First-principles data

r2SCAN run on hexagonal Fe3Sn, Cr_Fe center, on 1 of 18 sublattice sites finished: lattice constant a = 5.488 Å, c lattice constant = 4.344 Å, average of the 12 shortest interatomic distances from the doping site = 2.701 Å, per-atom volume change ΔV/V_0 = 0.027 %
r2SCAN run on SrRuRhP2 (I-4m2, #119), Hf_Sr center, on 1 of 5 sublattice sites (remark: doubtful: the cell's symmetry or starting geometry may have kept it from a lower structure) finished: lattice constant a = 4.014 Å, c lattice constant = 10.19 Å, average of the 16 shortest interatomic distances from the doping site = 3.110 Å, per-atom volume change ΔV/V_0 = -11.55 %
r2SCAN+D3(BJ) run on TiSnPt2Se8 (P3m1, #156), Sb_Sn center, on 1 of 4 sublattice sites finished: lattice constant a = 3.714 Å, c lattice constant = 22.81 Å, average of the 6 shortest interatomic distances from the doping site = 2.731 Å, per-atom volume change ΔV/V_0 = 0.259 %
r2SCAN run on CaCu2O3 (Pmmn, #59), Ga_Cu center, on 1 of 16 sublattice sites finished: lattice constant a = 4.162 Å, lattice constant b = 9.881 Å, c lattice constant = 3.545 Å, average of the 4 shortest interatomic distances from the doping site = 1.938 Å, per-atom volume change ΔV/V_0 = -0.489 %
r2SCAN run on Ba2ZrTiN4 (P4mm, #99) finished: lattice constant a = 4.067 Å, c lattice constant = 8.282 Å
r2SCAN run on Zr4NiGa (I422, #97) finished: lattice constant a = 6.711 Å, c lattice constant = 5.143 Å, theoretical density = 7.073 g cm⁻³, average nearest-neighbor distance = 2.748 Å, shortest interatomic distance = 2.572 Å
PBEsol run on TaNb2MoCo8 (P3m1, #156) finished: lattice constant a = 4.683 Å, c lattice constant = 7.629 Å
r2SCAN run on CaGeTe2 (R-3m), As substituting for Te, 1 in 14 finished: lattice constant a = 4.328 Å, c lattice constant = 21.82 Å, average of the 6 shortest interatomic distances from the doping site = 2.869 Å, per-atom volume change ΔV/V_0 = -1.481 %
PBEsol run on MnPd14Au (P4/mmm, #123) finished: lattice constant a = 5.491 Å, c lattice constant = 7.781 Å
r2SCAN run on LuCrO4 (I41/amd) finished: lattice constant a = 7.001 Å, c lattice constant = 6.170 Å, theoretical density = 6.390 g cm⁻³, average nearest-neighbor distance = 1.784 Å, shortest interatomic distance = 1.692 Å; vs measured: a = 7.027, c = 6.2 Å (diffraction)
r2SCAN run on LaGa2Al2 (I4/mmm, #139), Ba_La center, on 1 of 9 sublattice sites finished: lattice constant a = 4.306 Å, c lattice constant = 11.06 Å, average of the 16 shortest interatomic distances from the doping site = 3.434 Å, per-atom volume change ΔV/V_0 = 1.101 %
r2SCAN run on Co5NiAl6 (P2/m, #10) finished: lattice constant a = 6.346 Å, lattice constant b = 2.825 Å, c lattice constant = 8.015 Å
r2SCAN run on InAsS4 (I-4) finished: lattice constant a = 5.823 Å, c lattice constant = 9.311 Å
PBEsol run on double perovskite Ba2CaReO6 (I4/m, #87) finished: lattice constant a = 5.878 Å, c lattice constant = 8.315 Å; vs measured: a = 5.896, c = 8.375 Å (diffraction)
r2SCAN run on MoRu6Al5 (Immm, #71), Ag_Ru center (next to 7 Al and 1 Mo), on 1 of 12 sublattice sites finished: lattice constant a = 4.274 Å, lattice constant b = 6.021 Å, c lattice constant = 12.76 Å, average of the 8 shortest interatomic distances from the doping site = 2.714 Å, per-atom volume change ΔV/V_0 = 1.198 %
r2SCAN+D3(BJ) run on Hf3Te2 (I4/mmm), Mo substituting for Hf (13-fold site), 1 in 15 finished: lattice constant a = 3.657 Å, c lattice constant = 18.18 Å, average of the 13 shortest interatomic distances from the doping site = 3.180 Å, per-atom volume change ΔV/V_0 = -1.396 %